Simulation summary

1. Ba₃Y₄O₉ [R3], +1.2% biaxial strain parallel to (0001): DFT-PBEsol theoretical band gap 3.36 eV; vs measured: unstrained Ba3Y4O9 (R3): band gap 5.59 eV (powder, diffuse reflectance)
2. Sc₃FeGa₃Ge₂ [P-62m], +1% biaxial strain parallel to (10-10): DFT-r2SCAN theoretical band gap 0.00 eV
3. KPuCO₅ [P6₃/mmc]: mBEEF largest spin moment on one atom 3.265 μB
4. Zr₅Zn [P4/mmm]: DFT-PBEsol lowest optical phonon at the zone centre (negative if imaginary) 61.22 cm⁻¹
5. Ag₁₂In₃Sn [P4/mmm]: PET-OMat-S (machine-learned potential) elastic constant C44 27.82 GPa, Poisson's ratio (Hill average) 0.421
6. Sn₃Si₂ [R-3m], at p = 1 GPa: DFT-PBEsol density of states within about 0.2 eV of the Fermi level 0.075 states/eV per atom
7. MoPt₂ [Immm], +1% biaxial strain parallel to (010): DFT-r2SCAN volume 15.3 Å³ per atom; vs measured: unstrained MoPt2 (Immm): volume 14.77 Å³/atom (diffraction)
8. BeSe [P63/mmc]: DFT-r2SCAN theoretical smallest direct gap 2.992 eV; vs measured: BeSe (zincblende, F-43m): smallest direct gap 5.5 eV (direct gap at zone centre)
9. MgZn₇O₈ [Cm], -1.6% biaxial strain parallel to (100): DFT-r2SCAN electron effective mass 0.22 electron masses
10. Mn₃Se₄ [P6₃/m], spin-restricted: DFT-r2SCAN volume 17.8 Å³ per atom
11. Sn₄CdTe₅ [P-6m2]: PET-MAD-S 1.6 (machine-learned potential) formation energy -0.17 eV per atom
12. AuCl₃ (auric chloride) [P2₁/c], -0.5% biaxial strain parallel to (001): HSE06+D3 theoretical band gap 2.58 eV